crystal & symmetry & case & experimental value & functional & atomic volume [Å³/atom] \\
\hline
tetragonal niobium tantalum carbide (NbTaC$_{2}$) & P4/nmm & - & - & r2SCAN & 11 \\
ZrTiNb2N4 & I-4m2 & - & - & PBEsol & 11 \\
C15 SrPd$_{2}$ & - & - & volume 19.97 Å³/atom (diffraction) & PET-OMAD-S (machine-learned potential) & 20 \\
trigonal Pt$_{2}$Al$_{3}$ intermetallic & P$\bar{3}$m1 & -3% isotropic strain within the (0001) plane & - & PBEsol & 15 \\
zinc-blende boron monophosphide & F$\bar{4}$3m & - & volume 11.68 Å³/atom (diffraction) & r2SCAN & 12 \\
cubic Ga$_{4}$PN$_{3}$ & P$\bar{4}$3m & - & - & PBEsol & 13 \\
tetragonal GaB$_{2}$N$_{2}$P & I$\bar{4}$m2 & +2.4% isotropic strain within the (001) plane & - & MACE-MPA-0 (machine-learned potential) & 10 \\
cubic In$_{4}$P$_{3}$As & P$\bar{4}$3m & - & - & MS2 & 26 \\
AlInN2 & R-3m & - & - & MACE-MPA-0 (machine-learned potential) & 11 \\
cubic zinc monoxide & F$\bar{4}$3m & -2% isotropic strain within the (111) plane & unstrained ZnO (P63mc): volume 11.90 Å³/atom (293 K, diffraction) & Tersoff (force field) & 12 \\
ZnTe & F-43m & - & volume 28.08 Å³/atom (diffraction) & PET-MAD-S 1.6 (machine-learned potential) & 29 \\
BaAlGeH & P3m1 & at 4 GPa & BaAlGeH (P3m1) at ambient pressure: volume 21.32 Å³/atom (300 K, diffraction) & PET-MAD-S 1.6 (machine-learned potential) & 20 \\